DFT results

formula  symmetry  case  functional  remark  result  experiment
Hg2Mn6S7Se  P3m1, trigonal  -  HSE06 hybrid DFT  not the ground state  calculated band gap 1.29 eV  -
Ir7In  Fm-3m  -  r2SCAN meta-GGA  doubtful  density of states within about 0.2 eV of the Fermi level 0.695 states/eV per atom  -
La2Pt3Zn3  Amm2, orthorhombic  -  DFT (PBEsol)  -  calculated band gap 0.00 eV  -
C3Si7  Cm, monoclinic  ε_biax = +2.4% in the (001) plane  PET-OMat-S (machine-learned potential)  -  volume 14.2 Å³/atom  -
Al6CoCu2Ru  P3m1, trigonal  -  r2SCAN meta-GGA  -  formation energy -0.42 eV/atom  -
BrTe  C2/m, monoclinic  sheared by +2.25% between the [010] and [100] axes  r2SCAN+D3(BJ)  -  mean distance to the nearest neighbour 2.743 Å; shortest distance from Br to its first shell of neighbours 2.570 Å; longest distance from Br to its first shell of neighbours 2.943 Å  -
hcp copper  P6_3/mmc, hexagonal  -  PET-MAD-S 1.6 (machine-learned potential)  -  volume 11.5 Å³/atom  Cu (Fm-3m): volume = 11.58 Å³/atom (diffraction)
LaSbS  Pmmn  on the lattice of LaAsS  DFT (PBEsol)  -  mean distance to the nearest neighbour 2.834 Å; mean distance from the Sb site to its 2 nearest neighbours 2.809 Å  -